WC predicts that VCd3 (I4/mmm) (on the lattice of VAl3) has a density of states N(E) averaged over approximately E$_F$ ± 0.2 eV of 0.857 states/eV per atom, an average v$_F$ of 2.834 10⁵ m/s, a spin polarisation of the electronic states near the Fermi level of 4.97 % and a largest local spin magnetic moment μ$_{spin}$ of 1.810 Bohr magnetons.
PBEsol predicts that trigonal CaCd$_2$P$_2$ (P$\bar{3}$m1) has a ΔH$_f$ of -0.6 eV atom⁻¹.
r2SCAN predicts that cubic WV$_2$ (Fd$\bar{3}$m) has a polycrystalline Poisson's ratio ν (Hill average) of 0.322, a polycrystalline longitudinal elastic wave velocity v$_l$ of 5.831 km/s, a v$_t$ (polycrystal) of 2.991 km/s and a θ$_D$ from elastic constants of 413.2 K.
r2SCAN gives AlB2-type scandium diboride a mean atomic volume of 10 A^3/atom. Measurements on it find a volume of 10.08 Å³/atom (diffraction).
PET-OMat-S (machine-learned potential) gives rock-salt hafnium mononitride (Fm$\bar{3}$m) (uniaxial [110] strain of +1.6%, laterally clamped) an energy relative to the unstrained structure of 3.881 meV atom⁻¹ and a longitudinal stress in uniaxial tension (+) or compression (−) of 6.501 GPa.
PET-MAD-S 1.6 (machine-learned potential) predicts that TiMoGe2 (P4mm) has a second-order elastic constant C$_{44}$ of 61.27 GPa, a polycrystalline Poisson's ratio ν (Hill average) of 0.251, a polycrystalline longitudinal elastic wave velocity v$_l$ of 5.791 km/s, a v$_t$ (polycrystal) of 3.340 km/s and a θ$_D$ from elastic constants of 442.4 K.
r2SCAN+D3(BJ) gives wurtzite aluminium nitride (under uniaxial strain of +1.5% in the [1$\bar{1}$00] direction) a calculated smallest valence-to-conduction band gap at the same k-point of 4.786 eV. Measurements on unstrained AlN (adamantine, P63mc) find a band gap of 6.2 eV (300 K).
PBEsol gives quartz (silicon dioxide) (P3$_1$21) (-1.5% (0001) biaxial strain) (remark: without LO-TO splitting) a maximum zone-center phonon frequency (no LO-TO splitting) of 1136 cm⁻¹. When unstrained SiO2 (P3221) is measured, the highest zone-centre phonon is 1157 cm⁻¹ (1.5 K, infrared reflectivity fit).
PET-OMAD-S (machine-learned potential) gives cubic BAs (F-43m) a modulus of rigidity (Hill average) of 107.7 GPa, an aggregate Young's modulus Y (VRH) of 254.8 GPa, a second-order elastic constant C$_{11}$ of 243.3 GPa, a second-order elastic constant C$_{12}$ of 79.04 GPa, a second-order elastic constant C$_{44}$ of 129.2 GPa and a polycrystalline Poisson's ratio ν (Hill average) of 0.183. Experimentally, BAs (F-43m) has a shear modulus of 128 GPa (cubic), a Young's modulus of 388 GPa (cubic, single crystal), a C11 of 285 GPa (cubic, single crystal, 298 K), a C12 of 79.5 GPa (zinc blende, single crystal, from C11 and literature bulk modulus), a C44 of 173 GPa (single crystal, 295 K, picosecond interferometry) and a Poisson's ratio of 0.22 (cubic).
r2SCAN gives cubic RhCuAl (F$\bar{4}$3m) a ρ(300 K) of 23 micro-ohm cm.
WC predicts that delafossite CuGaO2 (R-3m) (+2.4% biaxial strain in the (0001) plane) has a calculated smallest valence-to-conduction band gap at the same k-point of 1.522 eV. In experiments on unstrained CuGaO2 (Pna21), the band gap is 1.47 eV (powder, diffuse reflectance absorption edge).
PBE gives CaIrSi3 (I4mm) (on the lattice of LaIrSi3) a density of states N(E) averaged over approximately E$_F$ ± 0.2 eV of 0.380 states/eV per atom.
PBEsol gives tetragonal Hf$_2$Au (I4/mmm) a mean atomic volume of 20 A^3/atom. In the lab, it shows a volume of 20.19 Å³/atom (diffraction).
PBEsol gives trigonal YAlN$_2$ (P3m1) (external pressure of 3 GPa) a (V − V$_0$)/V$_0$ of -2.069 %.
PBEsol gives hexagonal ScAuGe (P6$_3$mc) (external pressure of 5 GPa) a mean atomic volume of 17 A^3/atom. Measurements on ScAuGe (P63mc) at ambient pressure find a volume of 18.34 Å³/atom (diffraction).
r2SCAN gives cubic scandium(II) hydride (Fm$\bar{3}$m) (fixed TiH$_2$ cell) an electron-phonon coupling strength λ of 0.268 and a mean free path of electrons at 300 K of 15.13 nm.
PET-OMAD-S (machine-learned potential) predicts that hexagonal YGa$_2$ (P6/mmm) has a modulus of rigidity (Hill average) of 54.07 GPa, an aggregate Young's modulus Y (VRH) of 130.1 GPa, a second-order elastic constant C$_{11}$ of 172.9 GPa, a second-order elastic constant C$_{12}$ of 53.71 GPa, a second-order elastic constant C$_{13}$ of 32.91 GPa and a second-order elastic constant C$_{33}$ of 101.2 GPa.
LDA gives monoclinic BaSr$_3$N$_2$Br$_2$ (Pm) (remark: doubtful) a hole effective mass m$_h$* harmonically averaged over directions of 7.001 mₑ.
LDA gives B2 rhodium aluminide (Pm$\bar{3}$m) (fixed RhGa cell) a calculated band gap of 0.0 eV.
PBEsol gives rock-salt scandium monoselenide a D$_{calc}$ of 5.245 g cm⁻³, a mean NN distance of 2.697 Å, an a-axis length of 5.394 Å and an average Sc-site bond length (6 nearest neighbors) of 2.697 Å. Experiment gives it a = 5.398 Å (NaCl type, 298 K).
PET-OMAD-S (machine-learned potential) gives CdHgS2 (P3m1) a second-order elastic constant C$_{44}$ of 12.39 GPa, a polycrystalline Poisson's ratio ν (Hill average) of 0.385, a polycrystalline longitudinal elastic wave velocity v$_l$ of 3.554 km/s, a v$_t$ (polycrystal) of 1.538 km/s and a θ$_D$ from elastic constants of 176.8 K.
MS2 predicts that zinc-blende gallium(III) phosphide has a mean atomic volume of 21 A^3/atom. Experimentally, it has a volume of 20.24 Å³/atom (diffraction).
PBEsol predicts that delafossite copper(I) aluminate (R$\bar{3}$m) (under uniaxial strain of +1.5% in the [11$\bar{2}$0] direction) has an energy relative to the unstrained structure of 1.699 meV atom⁻¹ and a longitudinal stress in uniaxial tension (+) or compression (−) of 3.878 GPa.
LDA gives tetragonal AlBP$_2$ (P$\bar{4}$m2) (-1.5% (110) biaxial strain) a mean atomic volume of 15 A^3/atom.